Nb2IrNiSi2 [R-3m] | TPSS | mean density of states in a window of roughly ±0.2 eV centred on E_F 0.415 states/eV per atom
CsSr2AsCl2 [P-6m2], +1.5% shear strain between [0001] and [1-100] | MACE-MPA-0 (machine-learned potential) (remark: without LO-TO splitting) | highest-frequency Γ mode without LO–TO splitting 181 cm⁻¹
tungsten disulfide (WS2) [P63/mmc], under uniaxial strain of -0.75% in the [1-100] direction | DFT-LDA | calculated minimum vertical band gap 1.850 eV [lab value: WS2 (P63/mmc): smallest direct gap = 1.97 eV (roughly, as the A exciton's energy, at an unstated temperature, by spectroscopic ellipsometry, on exfoliated multilayer flakes)]
Cr2Ga [I4/mmm], keeping the Cr2Al lattice | r2SCAN meta-GGA | lowest zone-center optical phonon frequency (negative if imaginary) 210.2 cm⁻¹
rhombohedral BiAlO3 [R3c] | LDA (VWN) | calculated minimum vertical band gap 2.986 eV
SnSi2O6 [C222], +3% uniaxial strain along [010] | DFT (PBEsol) | a-axis lattice constant 5.203 angstrom | lattice constant b 9.821 angstrom | cell parameter along the c axis 5.768 angstrom | volumetric mass density 3.052 g/cm3 | average nearest-neighbor distance 1.654 angstrom | minimum first-shell coordination distance d_min of O 1.615 angstrom
SnBi [Cmce], under uniaxial strain of -0.75% in the [010] direction | DFT (PBE) | mean density of states in a window of roughly ±0.2 eV centred on E_F 0.551 states/eV per atom | energy relative to the unstrained structure 0.324 meV/atom | uniaxial stress (tension positive) -0.464 GPa
NaCl-type cerium nitride | DFT (PBE) | mean density of states in a window of roughly ±0.2 eV centred on E_F 1.201 states/eV per atom | Fermi velocity averaged over the Fermi surface 2.361 10⁵ m/s
Mo5S4Se6 [P-3m1], keeping the Sn5S4Se6 lattice | rev-vdW-DF2 | average nearest-neighbor distance 2.587 angstrom | ⟨d⟩ from the Mo site to its 6 NNs 2.598 angstrom
HfZr2SiO8 [Amm2] | HSE06 hybrid DFT | calculated VBM–CBM gap 5.13 eV
BiCuSeO [P4/nmm] | DFT (PBEsol) (remark: without LO-TO splitting) | highest-frequency Γ mode without LO–TO splitting 416 cm⁻¹
CaMg7Ge4 [P-43m] | DFT (PBE) | lowest zone-center optical phonon frequency (negative if imaginary) 105.0 cm⁻¹
barium metasilicate (BaSiO3) [Amm2], under biaxial strain of +1% in the (001) plane | PBE0@PBE | calculated VBM–CBM gap 5.48 eV
La3AlGe [Pm-3m] | DFT (PBE) | volumetric mass density 4.574 g/cm3 | average nearest-neighbor distance 3.099 angstrom | a-axis lattice constant 5.723 angstrom | ⟨d⟩ from the Ge site to its 6 NNs 2.862 angstrom
Al3GaSb2As2 [Pmm2] | SevenNet-l3i5 (machine-learned potential) | enthalpy of formation -0.28 eV per atom
TiMo [Pm-3m] | revPBE (remark: doubtful: it includes the strain energy of another functional's geometry) | energy relative to the Pmm2 phase 48.46 meV/atom
LaSbAl2O6 [R32] | SevenNet-0+D3(BJ) (machine-learned potential) | enthalpy of formation -2.77 eV per atom
Fe2Co3Ag3 [P4mm] | PET-OMat-S (machine-learned potential) | shear modulus (VRH average) 42.73 GPa | Young's modulus (Voigt–Reuss–Hill average) 114.8 GPa | elastic constant C11 160.4 GPa | elastic constant C12 100.1 GPa | elastic constant C13 108.0 GPa | elastic constant C33 143.0 GPa
hexagonal LaBr3 [P63/m] | DFT-LDA | volume per atom 29.4 Å^3/atom [lab value: volume = 30.98 Å³/atom (diffraction)]
In3GaAs2Sb2 [Cm], under biaxial strain of +1.2% in the (010) plane | PET-OMat-S (machine-learned potential) | energy relative to the unstrained structure 2.357 meV/atom | average in-plane stress (σ_xx + σ_yy)/2 (tensile > 0) 1.005 GPa
Li2TaNbO6 [R3] | DFT-LDA (remark: doubtful) | electron effective mass 1.16 mₑ
Na3AuI4 [R-3m] | PBE+D3(BJ) | calculated VBM–CBM gap 1.72 eV
Ti3SiC4 [P-43m] | HSE06 hybrid DFT | calculated VBM–CBM gap 1.73 eV
SiSn [Fm-3m], under biaxial strain of +1.5% in the (001) plane | r2SCAN meta-GGA | lowest zone-center optical phonon frequency (negative if imaginary) 155.4 cm⁻¹
HfTi5N6 [C2/m], under uniaxial strain of +1.6% in the [100] direction | GFN1-xTB (tight binding) | energy relative to the unstrained structure 2.240 meV/atom | uniaxial stress (tension positive) 4.275 GPa
TaW [Cmme], under biaxial strain of +0.5% in the (100) plane | r2SCAN meta-GGA | volume per atom 17.0 Å^3/atom
silicon dicarbide (SiC2) [P-3m1], under biaxial strain of -1% in the (0001) plane | DFT (PBEsol) | energy relative to the unstrained structure 3.652 meV/atom | average in-plane stress (σ_xx + σ_yy)/2 (tensile > 0) -5.740 GPa
gray tin (tin), external pressure of 1.5 GPa | PET-OMAD-S (machine-learned potential) | volume per atom 33.7 Å^3/atom [lab value: Sn (Fd-3m) at ambient pressure: volume = 34.19 Å³/atom (diffraction)]
Ga2CS [P3m1], biaxially strained by +3.6% in the (10-10) plane, cell otherwise fixed | HSE06@PBE | calculated VBM–CBM gap 1.71 eV
CrPS4 [C2/m] | HSE06 hybrid DFT | largest on-site spin moment 2.817 μ_B [lab value: ordered moment = 2.8 μB (for Cr, give or take 0.1, at 3 K, by neutron diffraction, on a powder)]
TaO2 [Pa-3] | MACE-MPA-0 (machine-learned potential) | shear modulus (VRH average) 66.73 GPa | Young's modulus (Voigt–Reuss–Hill average) 186.1 GPa | elastic constant C11 411.2 GPa | elastic constant C12 233.0 GPa | elastic constant C44 54.93 GPa | Poisson's ratio (Hill) 0.394
spinel cadmium gallate [Fd-3m], biaxially strained by +1% in the (001) plane, cell otherwise fixed | DFT (PBEsol) | average nearest-neighbor distance 2.039 angstrom | minimum first-shell coordination distance d_min of Ga 2.020 angstrom | distance from gallium to the furthest atom in its first coordination sphere 2.030 angstrom